DFT results

monoclinic Mn2VCl6 in C2/m, no. 12 by r2SCAN+U+rVV10 → Néel temperature T_N 12 K
tetragonal FeRh3Ga4 in P4/mmm, no. 123 by r²SCAN → Néel temperature T_N 354 K, T_CW -185 K
monoclinic NiPSe3 in C2/m, no. 12 by r²SCAN → Néel temperature T_N 132 K, bandwidth of the spin-wave dispersion 75 meV, slowest magnon speed 10 km s⁻¹; vs measured: Néel temperature 206 K (by neutron scattering)
rhombohedral Sr3Rh2O9 in R-3c, no. 167 by r²SCAN → Néel temperature T_N 118 K, magnetic transition temperature from mean-field theory (MFT) 312 K, T_CW -312 K, bandwidth of the spin-wave dispersion 50 meV, maximum spin-wave velocity 23 km s⁻¹, slowest magnon speed 14 km s⁻¹
orthorhombic BaYFe2O5 in Pmma, no. 51 by r²SCAN → Néel temperature T_N 352 K, magnetic transition temperature from mean-field theory (MFT) 598 K, T_CW -535 K, bandwidth of the spin-wave dispersion 81 meV, maximum spin-wave velocity 32 km s⁻¹, slowest magnon speed 7.2 km s⁻¹; vs measured: BaYFe2O5 (phase not stated): Néel temperature 430 K (approximate)
cubic Nb3V in Fm-3m, no. 225 by r²SCAN → Néel temperature T_N 297 K, magnetic transition temperature from mean-field theory (MFT) 355 K, T_CW 1.2 K, bandwidth of the spin-wave dispersion 133 meV, maximum spin-wave velocity 69 km s⁻¹
hexagonal MnAl2Si in P6_3/mmc, no. 194 by r²SCAN (remark: The state that began with all its spins parallel has lost its moments, and lies 12 meV per spin above this order in r2SCAN, which is far less than parallel spins do in the model. So its spins don't follow the model, and none of these values can be relied on) → Néel temperature T_N 96 K, magnetic transition temperature from mean-field theory (MFT) 190 K, T_CW -293 K, maximum spin-wave velocity 120 km s⁻¹
rhombohedral LaMn2Si in R3m, no. 160 by r²SCAN → Néel temperature T_N 1060 K, magnetic transition temperature from mean-field theory (MFT) 2110 K, bandwidth of the spin-wave dispersion 318 meV, maximum spin-wave velocity 73 km s⁻¹
orthorhombic Ti2Mn in Cmcm, no. 63 by r²SCAN (remark: The state that began with all its spins parallel has moments of quite other sizes, and lies 60 meV per spin above this order in r2SCAN, which is far more than in the model. So its spins don't follow the model, and none of these values can be relied on) → Néel temperature T_N 221 K, bandwidth of the spin-wave dispersion 294 meV, maximum spin-wave velocity 28 km s⁻¹, slowest magnon speed 16 km s⁻¹
tetragonal FrFe2F6 in I4_1/amd, no. 141 by r²SCAN → Néel temperature T_N 109 K, magnetic transition temperature from mean-field theory (MFT) 180 K, T_CW -220 K, bandwidth of the spin-wave dispersion 23 meV, maximum spin-wave velocity 9.5 km s⁻¹, slowest magnon speed 6.4 km s⁻¹
GdBiOSe2 in P4/nmm by r2SCAN+rVV10 → Néel temperature T_N 1.6 K
orthorhombic ZrCrGe in Pnma, no. 62 by r²SCAN → Néel temperature T_N 914 K, maximum spin-wave velocity 93 km s⁻¹, slowest magnon speed 66 km s⁻¹
orthorhombic V5Ga in Cmmm, no. 65 by r²SCAN (remark: The state that began with all its spins parallel has lost its moments, and lies 30 meV per spin above this order in r2SCAN, which is far less than parallel spins do in the model. So its spins don't follow the model, and none of these values can be relied on) → Néel temperature T_N 594 K, magnetic transition temperature from mean-field theory (MFT) 761 K, T_CW -416 K
CoTaTe2 in P21/c by r²SCAN (remark: With all its spins parallel, the crystal lies 21 meV per spin above this order in r2SCAN+rVV10, which is far less than in the model. So its spins don't follow the model, and none of these values can be relied on) → Néel temperature T_N 160 K, T_CW -231 K, slowest magnon speed 18 km s⁻¹
SrFeZnP in P4/nmm by r²SCAN → Néel temperature T_N 279 K
rhombohedral Sc4CoNi2Pd in R-3m, no. 166 by r²SCAN → Néel temperature T_N 365 K, magnetic transition temperature from mean-field theory (MFT) 405 K, T_CW -41 K, bandwidth of the spin-wave dispersion 221 meV
EuNb2O6 in Pnma by r2SCAN+U → Néel temperature T_N 1.6 K, magnetic transition temperature from mean-field theory (MFT) 6.6 K, T_CW -5.8 K, bandwidth of the spin-wave dispersion 0.50 meV, maximum spin-wave velocity 0.24 km s⁻¹, slowest magnon speed 0.02 km s⁻¹
tetragonal VPdAu in I4mm, no. 107 by r²SCAN → Néel temperature T_N 431 K, slowest magnon speed 39 km s⁻¹
monoclinic CuAlO(AsO4) in P2_1/c, no. 14 by r²SCAN → Néel temperature T_N 4.1 K
rhombohedral AgRuO3 in R-3c, no. 167 by r²SCAN → Néel temperature T_N 129 K, magnetic transition temperature from mean-field theory (MFT) 380 K, T_CW -645 K, bandwidth of the spin-wave dispersion 67 meV, maximum spin-wave velocity 20 km s⁻¹, slowest magnon speed 8.4 km s⁻¹
wolframite-type FeVO4 by r²SCAN → Néel temperature T_N 130 K, magnetic transition temperature from mean-field theory (MFT) 161 K, T_CW -173 K, bandwidth of the spin-wave dispersion 23 meV, maximum spin-wave velocity 12 km s⁻¹, slowest magnon speed 5.4 km s⁻¹; vs measured: FeVO4 (P-1): Néel temperature 22 K (Mössbauer)
orthorhombic VSnSb in Fmmm, no. 69 by r²SCAN (remark: The state that began with all its spins parallel has moments of quite other sizes, and lies 156 meV per spin above this order in r2SCAN, which is far less than in the model. So its spins don't follow the model, and none of these values can be relied on) → Néel temperature T_N 1310 K, magnetic transition temperature from mean-field theory (MFT) 1740 K, T_CW -684 K, bandwidth of the spin-wave dispersion 633 meV, maximum spin-wave velocity 200 km s⁻¹, slowest magnon speed 160 km s⁻¹
orthorhombic LaFeSi in Pnma, no. 62 by r²SCAN → Néel temperature T_N 329 K, magnetic transition temperature from mean-field theory (MFT) 487 K, T_CW -352 K, bandwidth of the spin-wave dispersion 241 meV, maximum spin-wave velocity 60 km s⁻¹, slowest magnon speed 39 km s⁻¹
tetragonal Ca2CoAuN in P4/mmm, no. 123 by r²SCAN → Néel temperature T_N 348 K, magnetic transition temperature from mean-field theory (MFT) 777 K, bandwidth of the spin-wave dispersion 543 meV, maximum spin-wave velocity 310 km s⁻¹
TaFeGe in Pnma by r²SCAN → Néel temperature T_N 561 K, maximum spin-wave velocity 30 km s⁻¹
tetragonal MgCo2Ga2 in P4/m, no. 83 by r²SCAN (remark: The state that began with all its spins parallel lies 49 meV per spin above this order in r2SCAN, which is far less than in the model. So its spins don't follow the model, and none of these values can be relied on) → Néel temperature T_N 603 K, magnetic transition temperature from mean-field theory (MFT) 730 K, T_CW -217 K, bandwidth of the spin-wave dispersion 525 meV, maximum spin-wave velocity 140 km s⁻¹, slowest magnon speed 80 km s⁻¹
monoclinic Cu2ZnTeO6 in C2/c, no. 15 by r²SCAN → Néel temperature T_N 38 K
tetragonal VSn2 in I4/mcm, no. 140 by r²SCAN → Néel temperature T_N 1230 K, magnetic transition temperature from mean-field theory (MFT) 1680 K, T_CW -374 K, bandwidth of the spin-wave dispersion 450 meV, maximum spin-wave velocity 110 km s⁻¹
SnVSe2 in P-6m2 by r²SCAN → Néel temperature T_N 85 K, slowest magnon speed 35 km s⁻¹
tetragonal V3Al in P4/mmm, no. 123 by r²SCAN (remark: The state that began with all its spins parallel has lost its moments, and lies 95 meV per spin above this order in r2SCAN, which is far less than parallel spins do in the model. So its spins don't follow the model, and none of these values can be relied on) → Néel temperature T_N 1610 K, magnetic transition temperature from mean-field theory (MFT) 1990 K, T_CW -451 K, bandwidth of the spin-wave dispersion 1090 meV, maximum spin-wave velocity 230 km s⁻¹, slowest magnon speed 190 km s⁻¹